Computed values

| Formula | Space group | System | Functional | Computed band gap [eV] | experiment |
|---|---|---|---|---|---|
| trirutile magnesium tantalate | - | at 16 GPa | GLLB-SC | 5.55 | MgTa2O6 (P42/mnm) at ambient pressure: band gap 4.28 eV (absorption edge in optical transmission) |
| MgHgZn₂S₄ | P3m1, no. 156 | ordering with P3m1 symmetry, 40% of pairs unlike | GGA-PBE | 0.87 | - |